First-principles data

We ran SevenNet-l3i5 (machine-learned potential) on Sr3InO (space group Pm-3m) (+2% biaxial strain in the (001) plane) and found that its atomic volume is 30 Å³/atom.

We ran PBEsol on La4RuCu intermetallic (space group Cmmm) and found that its atomic volume is 32 Å³/atom.

We ran r²SCAN on Sc3InN4 (space group Pm-3m) (-1% uniaxial strain along [111]) and found that its atomic volume is 12 Å³/atom.

When K3RbI4 (space group Cmmm) is calculated with r²SCAN, the atomic volume is 46 Å³/atom.

When the molybdenum aluminum boride MoAlB4 (space group Immm) is calculated with BEEF-vdW, the atomic volume is 9 Å³/atom.

We ran PBEsol on Ga4AsSb3 (space group R3m) and found that its atomic volume is 27 Å³/atom.

We ran PBEsol on RhTeS2 (space group C2/m) and found that its atomic volume is 21 Å³/atom.

We ran LDA on CuAgCdGeS3Se (space group P1) and found that its atomic volume is 21 Å³/atom.

We ran HSE06 on NiAs-type IrSn (at 1.5 GPa) and found that its atomic volume is 19 Å³/atom. In experiments on IrSn (P63/mmc) at ambient pressure, the volume is 19.05 Å³/atom (diffraction).

We ran r²SCAN on the barium silver sulfide BaAg2S2 (space group I4/mmm) and found that its atomic volume is 23 Å³/atom. Experiment gives BaAg2S2 (P-3m1) a volume of 23.97 Å³/atom (diffraction).

We ran rev-vdW-DF2 on Cs2Rb2TeHI (space group Imm2) and found that its atomic volume is 44 Å³/atom.

We ran TM on the zirconium niobium boride ZrNbB4 (space group Pmma) (SL with (m, n) = (2, 2)) and found that its atomic volume is 10 Å³/atom.